Calculated properties

At the MACE-MPA-0 (machine-learned potential) level, RuCoB$_2$ [No. 11] (remark: doubtful: it relaxed to a cell whose proportions differ from the given one's by over 8%) shows a bulk modulus B of 296 GPa.
At the GGA-PBE level, AlMoCo$_6$ [No. 187] (-1.6% biaxial strain parallel to (11$\bar{2}$0)) (remark: doubtful) shows a strain-induced change in total energy of 6.839 meV per atom.
At the GGA-PBE level, ordered Cd$_{0.75}$Hg$_{0.25}$S [No. 156] (+1% strain applied along the [11$\bar{2}$0] axis) shows a calculated band gap of 0.5 eV.
According to r²SCAN+D3(BJ), SrPbH4 [P4/nmm] has an E$_f$ of -0.2 eV atom⁻¹.
According to GLLB-SC, ordered MoS$_{0.25}$Se$_{1.75}$ [No. 156] has a m$_h$* (harmonic average over directions) of 1.117 m_e.
At the r²SCAN level, YGa$_3$ [No. 221] (using the YAl$_3$ cell parameters) shows a mean density of states in a window of roughly ±0.2 eV centred on E$_F$ of 0.380 states/eV per atom, an avg. Fermi velocity v$_F$ of 8.036 10⁵ m/s, an arithmetic mean of the Voigt and Reuss shear moduli of 42.76 GPa, a polycrystalline Young's modulus (Hill) of 107.5 GPa, a second-order elastic constant C$_{11}$ of 132.8 GPa and a second-order elastic constant C$_{12}$ of 44.49 GPa.
According to PW91, LaPd2As2 [P4/mmm] has an average volume per atom of 20 A^3/atom.
At the GGA-PBE level, Au$_5$CuSn$_6$ [No. 164] shows an average volume per atom of 23 A^3/atom.
At the PET-OMat-S (machine-learned potential) level, Ti6GaPb [P-6m2] (+2% uniaxial strain along [11-20]) shows an average volume per atom of 18 A^3/atom.
According to GGA-PBE, SrZrN2 [R-3m] (-1.6% biaxial strain in the (0001) plane) has a strain-induced change in total energy of 8.799 meV per atom and a mean in-plane stress σ$_∥$ (positive = tensile) of -6.036 GPa.
According to GGA-PBE, CuAu-ordered In$_{0.5}$Ga$_{0.5}$Sb has a relative total energy (P3m1 phase taken as zero) of -15.88 meV per atom.
According to GGA-PBEsol, RuFe$_2$Pt [No. 123] has an average volume per atom of 13 A^3/atom.
According to vdW-DF-C09, MgZn$_2$O$_3$ [No. 156] (-1.5% biaxial strain parallel to (0001)) has a m$_h$* (harmonic average over directions) of 0.816 m_e.
According to GGA-PBEsol, TiTaNbC$_3$ [No. 156] has an average volume per atom of 11 A^3/atom.
At the MACE-MPA-0+D3(BJ) (machine-learned potential) level, NaCoO$_2$ [No. 59] (-1% strain applied along the [001] axis) shows a strain-induced change in total energy of 0.527 meV per atom and a σ$_{uniaxial}$ (tensile > 0) of -1.674 GPa.
According to LDA, LuLaRu$_6$Ge$_4$ [No. 191] (P = 3 GPa) has a calculated band gap of 0.0 eV.
At the GFN1-xTB (tight binding) level, Pb$_4$ZnSe$_5$ [No. 139] shows a second-order elastic constant C$_{44}$ of 11.22 GPa and an isotropic Poisson ratio (VRH) of 0.326.
According to GGA-PBEsol, ordered Ga$_{0.5}$Al$_{0.5}$N [No. 156] has a lattice parameter a of 3.147 angstrom, a lattice constant c of 15.27 angstrom, a crystal density of 4.742 g/cm³, an average distance from each atom to its closest neighbor of 1.912 angstrom, a min. N–1NN distance of 1.897 angstrom and a distance from N to its farthest first-shell neighbor of 1.964 angstrom.
At the GGA-PBEsol level, TiNbMo$_2$ [No. 12] (strained +1.5% in shear between [001] and [010]) shows a mean density of states in a window of roughly ±0.2 eV centred on E$_F$ of 1.084 states/eV per atom, an avg. Fermi velocity v$_F$ of 4.666 10⁵ m/s, a strain-induced change in total energy of 0.872 meV per atom and a τ$_{shear}$ of 1.158 GPa.
According to SevenNet-0 (machine-learned potential), FeNi2Ge [P4/mmm] (remark: not the ground state) has an average volume per atom of 12 A^3/atom.
According to GGA-PBEsol, TiMoCoAu [No. 99] has a mean density of states in a window of roughly ±0.2 eV centred on E$_F$ of 1.021 states/eV per atom and an avg. Fermi velocity v$_F$ of 2.621 10⁵ m/s.
At the r²SCAN level, Ti$_3$NbN$_4$ [No. 123] shows a mean density of states in a window of roughly ±0.2 eV centred on E$_F$ of 0.421 states/eV per atom.
At the GGA-PBE level, TlAlF$_4$ [No. 123] (remark: doubtful: it includes the strain energy of another functional's geometry) shows a relative total energy (I4/mcm phase taken as zero) of 0.72 meV per atom.
According to GGA-PBE, Ni$_2$SiO$_4$ spinel (moments aligned ferromagnetically) has a calculated band gap of 1.0 eV.
According to GGA-PBE, WRu2Al [Fm-3m] has an average volume per atom of 14 A^3/atom.
According to r²SCANh, CaSrTi$_2$O$_6$ [No. 25] (+2.25% strain applied along the [100] axis) has a calculated band gap of 3.3 eV.
At the r²SCAN level, LiMgMnF$_6$ [No. 15] shows a largest single-site spin moment (m$_{max}$) of 3.750 Bohr magnetons.
When InP (F-43m) is measured, the bulk modulus is 71 GPa (from measured elastic constants). At the GGA-PBE level, wurtzite InP [No. 186] shows a bulk modulus B of 59 GPa.
At the PBE0@PBE level, ordered Ge$_{1.5}$Si$_{1.5}$N$_4$ [No. 5] (+1.2% biaxial strain parallel to (010)) shows a calculated minimum direct band gap of 4.921 eV.
At the GGA-PBE level, Sc2GaN3 [Immm] (at 20 GPa) shows an ε$_s$ of 43.
According to PET-OMat-S (machine-learned potential), VTaHfC3 [P3m1] has an average volume per atom of 11 A^3/atom.
At the LDA (VWN) level, ordered Sc$_{0.5}$In$_{0.5}$N [No. 166] shows a conduction-band effective mass of 0.70 m_e.